Crystal  Space group  System  Functional  Remark  Result  measured
rock-salt TiN  Fm-3m  -  PBEsol  -  V/N 9.3 Å3/atom  volume 9.49 Å³/atom (diffraction)
IrNiCu$_{2}$  P3m1, No. 156  -  r2SCAN  -  computed energy gap 0.00 eV  -
InS  -  sheet, bilayer, 180° twist, S on top of In  MACE-MPA-0+D3(BJ) (machine-learned potential)  -  adhesion energy between the two layers 0.333 J/m2  -
Ga₂InAlSb₄  P222  1 + 1 superlattice  AM05  -  electronic DOS in a window of about ±0.4 eV centered on the Fermi energy 0.413 states/eV per atom  -
Ta$_{2}$CuAgS$_{4}$  P3m1, No. 156  superlattice, 2/2 stacking  PBE  -  formation energy from the elements -0.74 eV atom⁻¹  -
Co$_{2}$AgPd  P$\bar{6}$m2, No. 187  superlattice, 4/4 stacking  PBE  -  electronic DOS in a window of about ±0.4 eV centered on the Fermi energy 1.123 states/eV per atom; DOS spin polarization near E$_{F}$ -73.13 %; maximum local spin moment 1.948 μB  -
WMoP2Sb2  Cm  -  MACE-MPA-0 (machine-learned potential)  -  G$_{VRH}$ 55.78 GPa; Hill Young's modulus E$_{H}$ 145.3 GPa; highest zone-center phonon frequency of the computed cell 315.4 cm^-1; Poisson's ratio (Voigt–Reuss–Hill average) 0.303; longitudinal acoustic velocity (polycrystalline average) 4.713 km/s; isotropic aggregate V$_{S}$ 2.506 km/s  -
SiGeN$_{2}$O  Cm, No. 8  superlattice, 2/2 stacking  PBEsol  -  hole effective mass (harmonic mean over directions) 2.748 m_e  -
NiAs-type NiBi  -  -  r2SCAN  -  V/N 19.2 Å3/atom  -
NaAgCl$_{2}$  P4/mmm, No. 123  superlattice, 1/1 stacking  PBEsol  -  formation energy from the elements -1.14 eV atom⁻¹  -
VWFe4Al2  P4/mmm  1 + 1 superlattice  LDA  doubtful  electronic DOS in a window of about ±0.4 eV centered on the Fermi energy 0.620 states/eV per atom  -
TaNbN$_{2}$  Imm2, No. 44  superlattice, 1/1 stacking  MACE-MPA-0 (machine-learned potential)  -  G$_{VRH}$ 145.1 GPa; Hill Young's modulus E$_{H}$ 380.8 GPa; highest zone-center phonon frequency of the computed cell 508.9 cm^-1; Poisson's ratio (Voigt–Reuss–Hill average) 0.312; longitudinal acoustic velocity (polycrystalline average) 6.811 km/s; isotropic aggregate V$_{S}$ 3.562 km/s  -
Ge2 S1 Se1 Sn2 Te2  Pm, no. 6  2 + 2 superlattice  r2SCAN+rVV10  -  V/N 27.4 Å3/atom  -
YLuO$_{3}$  P3m1, No. 156  superlattice, 3/3 stacking  mBJ  -  hole effective mass (harmonic mean over directions) 1.216 m_e  -
CaCl$_{2}$  Fm$\bar{3}$m, No. 225  -  CHGNet 0.3.0 (machine-learned potential)  -  V/N 25.7 Å3/atom  CaCl2 (Pnnm): volume 28.09 Å³/atom (diffraction)
CoTe$_{2}$  -  sheet, bilayer, 180° twist, Te on top of Co  LDA  -  electronic DOS in a window of about ±0.2 eV centered on the Fermi energy 0.618 states/eV per atom  -
cubic LaTiO$_{3}$  Pm$\bar{3}$m, No. 221  -  PBE  -  electronic DOS in a window of about ±0.4 eV centered on the Fermi energy 0.443 states/eV per atom  -
HfTiTaNbN$_{4}$  P2/m, No. 10  superlattice, 1/1 stacking  r2SCAN  -  V/N 10.6 Å3/atom  -
PtS$_{2}$  -  sheet, 2L, parallel orientation, S eclipsing S  rev-vdW-DF2  -  valence band maximum below the vacuum level 6.16 eV  -
InSe  -  sheet, two layers, parallel, Se over Se  PBE+D3(BJ)  -  adhesion energy between the two layers 0.184 J/m2  -
Cd$_{2}$SSe  P3m1, No. 156  -  PBEsol  -  V/N 26.5 Å3/atom  -
TiMo$_{2}$RuCN  Imm2, No. 44  superlattice, 1/1 stacking  PET-OMAD-S (machine-learned potential)  -  bulk modulus B$_{0}$ 232 GPa  -
InGaSeTe  -  sheet, double layer, 180° relative rotation, Te facing a hollow of the other layer  LDA  doubtful  valence band maximum below the vacuum level 5.58 eV  -
GeBi$_{2}$Te$_{4}$  -  sheet, 2L, parallel orientation, Te eclipsing Te  rev-vdW-DF2  -  adhesion energy between the two layers 0.187 J/m2  -
CaLaPbSn$_{5}$  Pmm2, No. 25  superlattice, 3/3 stacking  PET-OMat-S (machine-learned potential)  -  formation energy from the elements -0.46 eV atom⁻¹  -
BaSrNbTiO$_{6}$  P4/mmm, No. 123  superlattice, 2/2 stacking  PBEsol  doubtful: the k-mesh, or the interpolation on it, may be too coarse  electronic DOS in a window of about ±0.4 eV centered on the Fermi energy 0.204 states/eV per atom  -
In2IBr  Amm2  1 + 1 superlattice  PBEsol  -  isotropic aggregate V$_{S}$ 1.322 km/s; θ$_{D}$^el 137.5 K  -
Bi2SeTe2  -  sheet, two layers, parallel, Te over Se  HSEsol  -  computed lowest direct bandgap 1.117 eV  -
Pt$_{3}$PdSi$_{2}$Ge$_{2}$  Pm, No. 6  superlattice, 1/1 stacking  r2SCAN  -  formation energy from the elements -0.55 eV atom⁻¹  -
Pd$_{2}$CoNiSi$_{4}$  P4mm, No. 99  superlattice, 1/1 stacking  SevenNet-l3i5 (machine-learned potential)  -  highest zone-center phonon frequency of the computed cell 409.2 cm^-1  -
In2GaSb3  P3m1  -  PBEsol  doubtful: it includes the strain energy of another functional's geometry  formation energy from the elements -0.07 eV atom⁻¹  -
TaS$_{2}$  -  sheet, 2L, parallel orientation, S eclipsing S  LDA  -  WF 5.34 eV  -